GeSiO4 in P1, P1 order with 50% unlike pairs by GGA-PBE => theoretical density 2.815 g/cm3, average nearest-neighbour interatomic distance 1.673 angstrom, a 5.191 angstrom, b lattice parameter 8.820 angstrom, lattice constant c 9.797 angstrom
Sc2InN3 in P-3m1 by HSEsol => calculated band gap 2.09 eV
tungsten rhenium oxide WReO<sub>6</sub> in P4/mmm, #123, fixed WMoO<sub>6</sub> cell by GGA-PBE => average nearest-neighbour interatomic distance 1.902 angstrom, average distance from the Re site to its 6 nearest neighbors 1.903 angstrom
CaSnZr2O6 in P4/mmm, on the lattice of PbSnZr2O6 by GGA-PBE => average nearest-neighbour interatomic distance 2.253 angstrom, average distance from the Ca site to its 12 nearest neighbors 2.917 angstrom
tungsten molybdenum telluride WMoTe<sub>4</sub> in P-6m2, #187 by rVV10 => effective mass of electrons 0.50 m_e
Hf2Zr4Ni3Pt3Ge6 in P-4m2, +0.75% shear strain between [100] and [001] by GGA-PBEsol => average nearest-neighbour interatomic distance 2.570 angstrom, shortest Pt–X distance (X in the first shell) 2.608 angstrom, longest Pt bond length in the first coordination shell 2.646 angstrom
Sc-Tl compound Sc<sub>3</sub>Tl in Pm-3m, #221 by SevenNet-l3i5 (machine-learned potential) => minimum optical phonon frequency ω<sub>min</sub> at the Γ point (imaginary modes negative) 90.42 cm-1
GeScSbSe4 in I-4m2, -1.2% uniaxial strain along [001] by r²SCAN => volume 24.6 Å^3/atom
cubic strontium titanium oxide by GW (G₀W₀@PBE) => calculated direct gap E<sub>g</sub>,dir 3.750 eV; vs measured: smallest direct gap = 3.75 eV (cubic perovskite, Γ-Γ)
Cd3STe2 in I-4m2, +2% biaxial strain in the (100) plane by PW91 => calculated band gap 0.28 eV
β-elemental tin, biaxially strained by -1% in the (001) plane by r²SCAN => average DOS within approximately ±0.2 eV of the Fermi level 0.445 states/eV per atom, Fermi velocity averaged over the Fermi surface 13.19 10⁵ m/s
Cd3SeTe2 in P3m1 by PBE+D3 => volume 33.1 Å^3/atom
ruthenium cobalt silicide RuCoSi<sub>4</sub> in P4/mmm, #123 by GGA-PBE => formation energy from the elements -0.36 eV/atom
MgZnPI, sheet, uniaxially strained in-plane by +2%, normal to a shortest lattice vector by HSE06@PBE (remark: doubtful) => ionization energy 3.66 eV
Sc<sub>2</sub>TeSe in R-3m, #166 by GGA-PBE => average DOS within approximately ±0.2 eV of the Fermi level 0.559 states/eV per atom
orthorhombic tin(II) selenide in Pnma, #62 by HSE => calculated direct gap E<sub>g</sub>,dir 1.128 eV; vs measured: smallest direct gap = 1.2 eV (orthorhombic, 300 K)
zirconium in Fm-3m, #225 by ADP (force field) => volume 23.4 Å^3/atom; vs measured: Zr (Im-3m): volume = 23.72 Å³/atom (diffraction)
Ti<sub>2</sub>Si<sub>3</sub>C<sub>3</sub>Sn<sub>2</sub> in P3m1, #156 by DFT-LDA => magnetic moment per atom 0.06 μ_B/atom
Mo<sub>4</sub>S<sub>6</sub>SeTe in Pm, #6 by PET-MAD-S 1.6+D3(BJ) (machine-learned potential) => compression modulus 54 GPa
zirconium(IV) sulfide in Fm-3m, #225 by GGA-PBE => theoretical density 4.204 g/cm3, average nearest-neighbour interatomic distance 2.711 angstrom, a 6.261 angstrom, average distance from the S site to its 4 nearest neighbors 2.711 angstrom; vs measured: ZrS2 (P-3m1): density = 3.82 g/cm³ (pycnometry)
tungsten disulphide, sheet, +1% in-plane biaxial strain by HSE06@PBE => calculated direct gap E<sub>g</sub>,dir 2.184 eV
NdSH in P4/nmm by GGA-PBE => magnetic moment per atom 1.00 μ_B/atom
zirconium tantalum carbide ZrTa<sub>2</sub>C<sub>3</sub> in P-3m1, #164, uniaxial [0001] strain of +2.4% by r2SCAN+SOC => average DOS within approximately ±0.2 eV of the Fermi level 0.284 states/eV per atom, E<sub>strained</sub> − E<sub>unstrained</sub> 9.539 meV per atom, uniaxial stress σ (positive in tension) 10.99 GPa
In<sub>2</sub>Al<sub>4</sub>N<sub>5</sub>Sb in P3m1, #156 by optB88-vdW => average DOS within approximately ±0.4 eV of the Fermi level 0.113 states/eV per atom